DFT results

r²SCAN+U run on α-NiMoO4 (remark: the magnetic order is undecided) finished: site magnetic moment (max.) = 1.69 Bohr magnetons, magnetization = 0.00 T, energetic preference for ferromagnetism over the lowest-lying alternative ordering = 0.0 meV per magnetic atom; vs observed: ordered moment 1.45 μB (for Ni, 1.5 K, neutron powder diffraction)
r²SCAN+rVV10 run on orthorhombic LiPbF3 in Cmcm, #63 finished: E_form = -2.75 eV atom⁻¹
r2SCAN meta-GGA run on tetragonal TiZnGa2 in P42/mmc, #131 finished: net magnetic moment μ = 0.00 Bohr magnetons per atom
HSE06+D3 run on orthorhombic CsCuSe in Cmcm, #63 finished: V/N = 31.9 Å³ per atom
r²SCAN+rVV10 run on monoclinic SnPO4 in C2, #5 finished: G-modulus = 30 GPa, Young modulus = 72 GPa
GGA-PBE run on tetragonal SrOs2P2 in I4/mmm, #139 finished: E_form = -0.65 eV atom⁻¹
HSE06 hybrid DFT run on monoclinic Sc2Sn3I8Br4 in P2, #3 finished: calculated electronic band gap = 2.72 eV
r2SCAN meta-GGA run on tetragonal Pd2SI2 in I41/amd, #141 finished: V/N = 30.6 Å³ per atom
spin-polarised G0W0@r²SCAN (with PBE+U's spin-orbit coupling added) run on cubic Cs2KFeF6 in Fm-3m, #225, start: r²SCAN finished: G0W0 quasiparticle band gap including spin-orbit coupling (r2SCAN starting point) = 6.58 eV, conduction band edge spin splitting (r2SCAN+G0W0 with SOC) = 2.19 eV, position of the lowest empty d state relative to the CBM from r²SCAN-based G₀W₀ with spin-orbit coupling = 0.00 eV
r2SCAN meta-GGA run on KNaAg2(CO3)2 in Cm finished: V/N = 13.6 Å³ per atom
GGA-PBE run on orthorhombic GdTa3O2N4 in Amm2, #38 finished: V/N = 13.9 Å³ per atom
r²SCAN+rVV10 run on orthorhombic Li2PaSe3 in Immm, #71 finished: V/N = 22.9 Å³ per atom
r²SCAN+U run on Fe3CrO6 in Cm finished: calculated electronic band gap = 0.77 eV
r2SCAN meta-GGA run on Mn10Fe10B19 in P1 finished: density = 6.64 g cm⁻³, energy relative to the most stable decomposition products = 34 meV/atom, N(EF) = 0.41 per eV per atom
GGA-PBE run on orthorhombic Li2(N3)Cl in Pmc21, #26 finished: net magnetic moment μ = 0.00 Bohr magnetons per atom
r²SCAN+rVV10 run on TlAcSe2 in Fm-3m finished: E_form = -1.57 eV atom⁻¹
HSE06 hybrid DFT run on orthorhombic BaGa2Se4 in Cccm, #66 finished: calculated electronic band gap = 2.81 eV
r²SCAN+rVV10 run on KMn2SbSe in I4mm finished: net magnetic moment μ = 0.00 Bohr magnetons per atom
r²SCAN+U+rVV10 run on orthorhombic AgFeOBr2 in Pmmn, #59 finished: site magnetic moment (max.) = 3.85 Bohr magnetons, magnetization = 0.00 T, energetic preference for ferromagnetism over the lowest-lying alternative ordering = -108 meV per magnetic atom
GGA-PBE run on tetragonal NaAlGe in P4/nmm, #129 finished: G-modulus = 21 GPa, Young modulus = 52 GPa
r2SCAN meta-GGA run on WReOs2B2 in P3m1 finished: E_form = -0.19 eV atom⁻¹
GGA-PBE run on Be(HF2)F in P212121 finished: density = 1.62 g cm⁻³, energy of cohesion = 4.47 eV atom⁻¹
GGA-PBE run on Ta3Co2B3 in Cmcm finished: calculated electronic band gap = 0.00 eV
DD-r²SCANH with spin-orbit coupling run on monoclinic Na2Li3AuS3 in C2/m, #12 finished: bandgap difference (lowest direct − fundamental, DD-r2SCANH) = 0.27 eV